ScAlN2 [Pmc21], Pm order with 67% unlike pairs by PBE → calculated band-gap energy 2.97 eV
ZnO [F-43m], -2% biaxial strain in the (111) plane by LDA → calculated band-gap energy 0.57 eV [measured: unstrained ZnO (zinc blende, F-43m): band gap 3.27 eV]
SnSi9 [#44], using the GeSi9 cell parameters by GFN1-xTB (tight binding) → calculated band-gap energy 0.15 eV
Al2SeS [#156], +1.6% equibiaxial strain in (0001), other strain components zero by GLLB-SC → calculated band-gap energy 2.39 eV
β-cristobalite silicon(IV) oxide [#227], biaxially strained by -0.5% in the (111) plane by mBJ → calculated band-gap energy 9.02 eV [measured: unstrained SiO2 (phase not stated): band gap 9.0 eV (300 K)]
ZrSi2N4 [R3m] by r2SCAN → calculated band-gap energy 2.58 eV
GaAl2Sb3 [#44] by HSE06 → calculated band-gap energy 1.61 eV
cobalt monogermanide [#216] by PBEsol → calculated band-gap energy 0.00 eV [measured: CoGe (P213): band gap 0 eV (metallic, no gap)]
Pb2ZrHfO6 [#38] by PBE0 → calculated band-gap energy 3.94 eV
WVS2Te2 [P3m1] by rVV10 → calculated band-gap energy 0.00 eV
Y5Ni2Bi [#140] by PBEsol → calculated band-gap energy 0.00 eV
GeSiO3 [#38] by HSE06@PBE → calculated band-gap energy 3.93 eV